Simulation summary

formula	symmetry	case	method	remark	result	measured
CdPbO₂	P4mm	-	HSE	doubtful: the step to a band edge, which was taken from another method's bands, may not hold here	calculated bandgap energy 1.19 eV	-
In₂SbAs	P4̄m2	ε_[001] = +3%, uniaxial	WC	-	lowest optical phonon frequency at Γ (imaginary shown as negative) 33.14 cm^-1	-
BaSi₂	P6/mmm	P = 0.5 GPa	RPBE	without LO-TO splitting	highest-frequency Γ mode without LO–TO splitting 381 cm^-1	BaSi2 (orthorhombic, Pnma): highest zone-centre phonon = 486 cm⁻¹ (film, Raman microscopy)
Ce₂GaScO₆	P4/mmm	P = 10 GPa	DFT-LDA	-	DOS at EF 2.485 states/eV per atom; near-EF spin polarization 100 %; maximum local spin moment 0.973 Bohr magnetons	-
CdSnSbBi	R3m	-	PET-OMAD-S (machine-learned potential)	without LO-TO splitting	highest-frequency Γ mode without LO–TO splitting 175 cm^-1	-
Sr₂HfTiO₆	Pmm2	biaxially strained by -2.4% in the (001) plane	GGA-PBEsol	-	length of lattice vector a 3.914 Å; b-axis lattice constant 7.742 Å; unit-cell edge length c 4.173 Å; calculated density 6.534 g/cc; average nearest-neighbor distance ⟨dNN⟩ 2.053 Å; shortest Ti–neighbor distance in the first coordination shell 1.820 Å	-
Y₃Ir₂Ga₂Sb₂	C2/m	ε_[001] = +0.5%, uniaxial	GGA-PBEsol	-	maximum first-shell Ga–neighbour separation r_max 2.513 Å; mean lateral strain ε_lat -0.214 %	-
BaFCl	P4/nmm	-	PET-OMat-S+D3(BJ) (machine-learned potential)	-	atomic volume 23.6 Å³/atom	volume = 23.56 Å³/atom (diffraction)
SnSiC₂	P4̄m2	-	GGA-PBEsol	-	atomic volume 12.9 Å³/atom	-
GaAlP2	P3m1	-1% uniaxial strain along [1-100]	PET-OMAD-S (machine-learned potential)	-	E(ε) − E(0) 0.806 meV atom⁻¹; tension-positive uniaxial stress -1.216 GPa	-
GeSiAs₂Cl₂	C2	+2.25% (001) biaxial strain, out-of-plane dimension fixed	PBE+D3(BJ)	-	calculated bandgap energy 0.97 eV	-
TiO₂	P4₂/nmc	lattice fixed to that of HfO₂	GGA-PBEsol	doubtful	hole effective mass mh* harmonically averaged over directions 1.342 m_0	unstrained TiO2 (anatase, I41/amd): hole mass = 0.8 m_e (298 K)